DFT results

We ran DFT (LDA) on Ba3SrNb2O9 (space group P-3m1) (under biaxial strain of -1.5% in the (0001) plane) and found that its average volume per atom is 15 A^3/atom. Experiment gives unstrained Ba3SrNb2O9 (P63/mmc) a volume of 16.33 Å³/atom (diffraction). When MgCNi3 (space group Pm-3m) (at 12 GPa) is calculated with DFT-r2SCAN, the average volume per atom is 10 A^3/atom.